Calculated properties

Measurements on unstrained CdSiAs2 (I-42d) find a band gap of 1.6 eV.
Task: estimate the HISS result for chalcopyrite CdSiAs2 ((100) in-plane biaxial strain of +1%).
Answer: calculated smallest direct gap 1.902 eV, energy relative to the unstrained cell 1.639 meV/atom and mean in-plane stress, positive in tension 1.101 GPa

Q: What does HISS+SOC give for rhombohedral ordered K0.8Li0.2I (space group R-3m)?
A: The calculated smallest direct gap is 4.852 eV.

Task: estimate the B1WC result for trigonal cadmium mercury zinc telluride Cd2Hg3Zn3Te8 (space group P3m1).
Answer: calculated smallest direct gap 0.759 eV

Q: What does DSH give for NaLuPoTe (space group R-3m)?
A: The calculated smallest direct gap is 3.076 eV.